Simulation summary

Within PBE+D3(BJ), tetragonal copper monoselenide (space group P4/nmm, No. 129) (remark: without LO-TO splitting) is found to have a top zone-centre optical mode of 239 1/cm. As measured, CuSe (hexagonal CuSe, P63/mmc) has a highest zone-centre phonon of 262 cm⁻¹ (powder, micro-Raman spectroscopy).
BiIn2GaSe6 (space group R3) was studied in SevenNet-0 (machine-learned potential) (remark: without LO-TO splitting), where its top zone-centre optical mode equals 177 1/cm.
Within MACE-MPA-0 (machine-learned potential), CuCo2P2I2 (space group F-43m) (remark: without LO-TO splitting) is found to have a top zone-centre optical mode of 360 1/cm.
Within SevenNet-l3i5 (machine-learned potential), monoclinic As2GaIn2P (space group Cm, No. 8) (remark: without LO-TO splitting) is found to have a top zone-centre optical mode of 329 1/cm.
A sheet of TaSe2 was studied in MACE-MPA-0 (machine-learned potential) (remark: without LO-TO splitting), where its top zone-centre optical mode equals 235 1/cm.
Within PET-OMat-S (machine-learned potential), PdNi3Ge4 (space group Pm) (remark: without LO-TO splitting) is found to have a top zone-centre optical mode of 263 1/cm.
Within PET-OMat-S (machine-learned potential), hexagonal CuRh (space group P-6m2, No. 187) (remark: without LO-TO splitting) is found to have a top zone-centre optical mode of 247 1/cm.
YSc2GaN4 (space group I4/mmm) was studied in DFT (PBEsol) (remark: without LO-TO splitting), where its top zone-centre optical mode equals 518 1/cm.
tetragonal CaO6PbTi2 (space group I-42m, No. 121) was studied in PBE+U (remark: without LO-TO splitting), where its top zone-centre optical mode equals 768 1/cm.
Within DFT (PBEsol), Hg2SSe (space group P3m1) (remark: without LO-TO splitting) is found to have a top zone-centre optical mode of 243 1/cm.
defect chalcopyrite mercury selenogallate (space group I-4, No. 82) was studied in DFT (r2SCAN) (remark: without LO-TO splitting), where its top zone-centre optical mode equals 254 1/cm.
trigonal lutetium trifluoride (space group P-3m1, No. 164) (uniaxial [0001] strain of -3.6%) was studied in DFT-LDA (remark: without LO-TO splitting), where its top zone-centre optical mode equals 587 1/cm. As measured, unstrained LuF3 (Pnma) has a highest zone-centre phonon of 528 cm⁻¹ (295 K, polarized Raman).
NaCl-type lanthanum monophosphide ((001)-plane biaxial strain: -1.5%) was studied in PET-OMAD-S (machine-learned potential) (remark: without LO-TO splitting), where its top zone-centre optical mode equals 171 1/cm.
Within SevenNet-0 (machine-learned potential), Ti2TaVSi4 (space group Pmm2) (remark: doubtful: it relaxed to a cell whose proportions differ from the given one's by over 8%; without LO-TO splitting) is found to have a top zone-centre optical mode of 421 1/cm.
Within MACE-MPA-0 (machine-learned potential), orthorhombic Ge2NbSn (space group Pmm2, No. 25) (remark: doubtful: it relaxed to a cell whose proportions differ from the given one's by over 8%; without LO-TO splitting) is found to have a top zone-centre optical mode of 214 1/cm.
monoclinic Ge2PbSn (space group Cm, No. 8) was studied in PET-OMat-S (machine-learned potential) (remark: without LO-TO splitting), where its top zone-centre optical mode equals 206 1/cm.